Simulation summary

Calculations on Ta4NbWC2N4 (Imm2) with PET-OMAD-S (machine-learned potential) yield a polycrystalline transverse sound velocity of 3.624 km/s and an elastic-constant Debye temperature TD of 533.6 K.
Calculations on a neutral aluminum monovacancy (5-fold site) in GaAlGeO5 (Pc) (32-atom cell, μi = μi(pure element)) with r2SCAN (remark: doubtful: it includes the strain energy of another functional's geometry) yield an energy of formation of 13.63 eV.
In the lab, Th3Ge2 (P4/mbm) shows a volume of 26.51 Å³/atom (diffraction). With PBEsol, we obtain for Th3Ge2 (P4/mbm) a volume per atom of 25.5 A^3/atom.
With PBE, we obtain for anti-CdI2-type CTa2 (11-20) (4.6 Å thick film) a work function of 3.65 eV.
When undoped SiC (6H, P63mc) is measured, the band gap is 3.0 eV (UV-Vis-NIR transmission). Calculations on a gallium-on-silicon substitution (site 1 of 3) in 6H-SiC (P63mc) (x_Ga = 16.7%) with PBE yield a calculated largest eigenvalue gap in the neighborhood of the Fermi level of 0.716 eV and a calculated electronic gap between occupied and empty levels of 0.000 eV.
Calculations on Mg4Zn3O7 (C2/m) with r2SCAN yield a volume per atom of 9.5 A^3/atom.
With PBEsol, we obtain for the (010) surface of MgCdZn2O4 (Cm) (5.0 Å film) a surface formation energy of 1.04 J/m^2.
Calculations on an atomically thin sheet of Hf3ZrSSe7 (Cm) (number of layers: 1) with HSE06@PBE yield a calculated VBM–CBM gap of 1.31 eV.
With LAK, we obtain for an atomically thin sheet of Sb2SSeTe (R3m) (3 layers thick) (remark: doubtful) an electron affinity (EA) of 4.34 eV.
With PET-OMAD-S (machine-learned potential), we obtain for the (111) surface of AuGa2 (Fm-3m) (10.5 Å film) a surface formation energy of 0.64 J/m^2.
With PBEsol, we obtain for a gallium-on-aluminum substitution (site 4 of 5) in In3Al5P8 (Cm) (1 of 10 replaced) an a of 26.01 Å, a lattice parameter b of 3.971 Å, a lattice parameter c of 6.882 Å, an average distance from the dopant site to its 4 nearest neighbors of 2.375 Å and a change in average atomic volume of -0.072 %.
With rSCAN, we obtain for a neutral aluminum monovacancy in InAlS3 (R3c) (30-atom cell, μi = μi(pure element)) (remark: doubtful: it includes the strain energy of another functional's geometry) an energy of formation of 6.43 eV.
Calculations on Ce2BiO2 (I4/mmm) with PBEsol yield a degree of spin polarisation around EF of 89.24 % and a largest atomic spin magnetic moment of 0.536 Bohr magnetons.
Calculations on a sheet of NbS2Cl2 (C2/m) (1 layer) with rev-vdW-DF2 yield a formation energy per atom of -1.18 eV/atom.
With LDA, we obtain for Mn (001) (P4132) (4.4 Å thick film) (remark: doubtful) a near-Fermi-level density of states (DOS, window half-width ≈ 0.2 eV) of 1.540 states/eV per atom.
With PBEsol, we obtain for rutile SnO2 (100) (P42/mnm) (11.9 Å thick film) a surface formation energy of 1.30 J/m^2.
Calculations on MnFeNi (P3m1) with MACE-MPA-0 (machine-learned potential) yield a wavenumber of the lowest-lying optical phonon at the Brillouin zone centre (negative if imaginary) of 103.3 cm-1.
With EAM (force field), we obtain for δ-Ni2Al3 a volume per atom of 15.7 A^3/atom.
Calculations on Ga2AlAs3 (Pm) with PBEsol yield a formation energy per atom of -0.36 eV/atom.
With MACE-MPA-0+D3(BJ) (machine-learned potential), we obtain for a neutral tungsten monovacancy in WSe2 (P63/mmc) (-1.2% biaxial (0001) strain, 24-atom supercell, W-rich conditions) an energy of formation of 3.05 eV.
Calculations on a neutral native oxygen interstitial in SnGeSi2O8 (C2) (24-atom cell, μi = μi(pure element)) with PBE+D3(BJ) (remark: doubtful: it includes the strain energy of another functional's geometry) yield an energy of formation of 1.51 eV.
With LDA, we obtain for the (110) surface of HfTi2Fe (P4/mmm) (4.2 Å film) (remark: doubtful) a surface formation energy of 1.99 J/m^2.
Calculations on Sr2TiSnO6 (I4/m) with r2SCAN yield a calculated VBM–CBM gap of 3.60 eV.
Calculations on an atomically thin sheet of InGaSe2 with PBE+rVV10L (remark: doubtful: it includes the strain energy of another functional's geometry) yield a formation energy per atom of -0.46 eV/atom.
Calculations on Bi2SSeTe (R3m) with PBE+D3(BJ) yield an a of 4.191 Å, a lattice parameter c of 28.55 Å, a volumetric mass density of 7.530 g/cm³, a mean nearest-neighbour (NN) spacing of 2.896 Å and an average spacing between adjacent layers of 9.518 Å.
Calculations on AlIn4Ga3N8 (P-4) with HSE06@PBE yield a calculated VBM–CBM gap of 1.44 eV.
Calculations on a neutral Sb-on-Ga antisite in In2GaAlSb4 (P-4m2) (32-atom cell, from the pure elements) with r2SCAN (remark: doubtful: it includes the strain energy of another functional's geometry) yield an energy of formation of 1.17 eV.
Experiment gives AlAs (F-43m) a longitudinal speed of sound of 5.7 km/s (approximate, derived from GaAs/AlAs superlattice line frequencies with elastic model, along growth axis, Raman folded acoustic phonons) and a Debye temperature of 417 K (sphalerite). With r²SCAN+D3(BJ), we obtain for AlAs a polycrystalline longitudinal sound velocity of 6.100 km/s, a polycrystalline transverse sound velocity of 3.482 km/s and an elastic-constant Debye temperature TD of 407.8 K.
Calculations on a neutral Sb vacancy (8-fold site) in CaSb2 (P21/m) (24-atom cell, Sb-rich) with PBEsol (remark: doubtful) yield an energy of formation of 0.97 eV.
Calculations on NbPdSi (Pnma) with PET-OMAD-S (machine-learned potential) yield a volume per atom of 14.8 A^3/atom.
With PBEsol, we obtain for MnSn2 (101) (I4/mcm) (6.2 Å thick film) a magnetic moment per atom of 0.82 μB per atom.
With PBE, we obtain for Al2CS (11-20) (P3m1) (5.2 Å thick film) a valence band maximum below the vacuum level of 4.51 eV.